Computed values

GGA-PBEsol gives Hf2TiCN2 (I4/mmm) a formation energy of -1.7 eV/atom.

HSE12s predicts that Ca2ZnSn (P4/mmm) (remark: without LO-TO splitting) has a highest zone-center phonon frequency of 204 cm-1.

rev-vdW-DF2 predicts that Ti3MoCu2 (P-3m1) has a density of states within about 0.2 eV of the Fermi level of 1.106 states/eV per atom.

GGA-PBEsol predicts that Cs4BeBi2 (R-3m) has a volume of 50 Å³/atom.

r²SCAN gives CuSiPS (R3m) a density of 3.628 g/cm³, a mean distance to the nearest neighbour of 2.160 Å, a lattice constant a of 3.674 Å, a lattice constant c of 18.16 Å and a mean distance from the P site to its 4 nearest neighbours of 2.293 Å.

GGA-PBEsol predicts that Rh2PdSi2 (P4/mbm) has a bulk modulus of 235 GPa.

r²SCAN predicts that IrAsTe (Pca21) has a formation energy of -0.5 eV/atom.

vdW-DF-C09 predicts that AsF4 (P1) (at 3 GPa) has a calculated smallest direct gap of 4.202 eV.

GGA-PBEsol predicts that Cs2PbBrI3 (Immm) (-0.8% biaxial strain in the (001) plane) (remark: without LO-TO splitting) has a highest zone-center phonon frequency of 118 cm-1.

r²SCAN gives BaLaS2F (P4/nmm) (-1% biaxial strain in the (100) plane) an energy relative to the unstrained cell of 1.630 meV/atom and a mean in-plane stress, positive in tension of -0.996 GPa.

r2SCAN+rVV10 gives V3PtS3Se5 (P3m1) a formation energy of -0.8 eV/atom.

SevenNet-l3i5 (machine-learned potential) predicts that ordered In0.25Ga0.5Al0.25Sb (P-42m) has a volume of 31 Å³/atom.

HSE06+D3 predicts that Sb2Se2Te (R-3m) (+4.5% shear strain between [11-20] and [0001]) (remark: without LO-TO splitting) has a highest zone-center phonon frequency of 206 cm-1.

BEEF-vdW predicts that open-framework Si (Si24) (+0.8% uniaxial strain along [010]) has an energy relative to the unstrained cell of 0.754 meV/atom and a uniaxial stress, positive in tension of 1.406 GPa.

GGA-PBEsol gives SrLaCo2N2 (P-4m2) (on the lattice of SrLaRh2N2) a lowest optical phonon at the zone centre (negative if imaginary) of 83.97 cm⁻¹.

PET-OMAD-S (machine-learned potential) predicts that Zr2Nb2Pd (I4/mmm) has a lowest optical phonon at the zone centre (negative if imaginary) of 87.27 cm⁻¹.

GGA-PBEsol predicts that ordered NaIn0.5Al0.5Se0.5S1.5 (P1) has a bulk modulus of 30 GPa.

r2SCAN+rVV10 predicts that Rb2AuBr3Cl (Amm2) has a formation energy of -1.4 eV/atom.

HSE gives ordered Mg0.5Hg0.5S0.5Se0.25Te0.25 (Cm) a formation energy of -0.8 eV/atom.

PET-MAD-S 1.6 (machine-learned potential) predicts that Ga7P3As3Sb (R3m) has a bulk modulus of 66 GPa.

SG4 predicts that ordered Cd0.5Hg0.5InF5 (P-1) (remark: doubtful) has a hole mass (harmonic mean over directions) of 5.221 m_e.

mBJ gives Y2VPO8 (I-4m2) a mean electron effective mass of 2.53 m_e.

r²SCAN gives Zr2SiGeO8 (I-4m2) (-1% biaxial strain in the (110) plane) a static dielectric constant of 13.

GGA-PBEsol gives Ga7PBi6 (I-4m2) a density of states within about 0.4 eV of the Fermi level of 0.135 states/eV per atom.

HSE gives LuHfN (P-6m2) (on the lattice of ScHfN) a lowest optical phonon at the zone centre (negative if imaginary) of 63.82 cm⁻¹.

rev-vdW-DF2 predicts that ordered Al0.25Ga0.75Te0.25Se0.5S0.25 (Pm) (remark: doubtful: it includes the strain energy of another functional's geometry) has an energy of mixing from Ga4TeSe2S and Al4TeSe2S in the Pm structure of 2.863 meV/atom.

GGA-PBEsol gives SrSc2HfO6 (P-3m1) an elastic constant C33 of 256.8 GPa, an elastic constant C44 of 48.65 GPa, a Poisson's ratio (Hill average) of 0.348, a longitudinal speed of sound in a polycrystal of 6.253 km/s, a transverse speed of sound in a polycrystal of 3.018 km/s and an elastic Debye temperature of 425.6 K.

GGA-PBEsol predicts that L10 NiFe (+1.5% biaxial strain in the (110) plane) has a net magnetic moment of 1.6 μB/atom. As measured, unstrained NiFe (alloy, Fm-3m) has a saturation moment per atom of 1.64 μB (magnetic induction).

HISS predicts that ordered Mg0.2Hg0.8Te (I-4m2) has a volume of 34 Å³/atom.

CHGNet 0.3.0 (machine-learned potential) predicts that AgPbSeF (P4/nmm) (-0.5% biaxial strain in the (001) plane) has an energy relative to the unstrained cell of 0.184 meV/atom and a mean in-plane stress, positive in tension of -0.273 GPa.

LDA+U+SOC gives Sc2TiAlO (P4/mmm) a density of states within about 0.2 eV of the Fermi level of 0.708 states/eV per atom.

HSE gives CoAl (P213) (remark: without LO-TO splitting) a highest zone-center phonon frequency of 430 cm-1.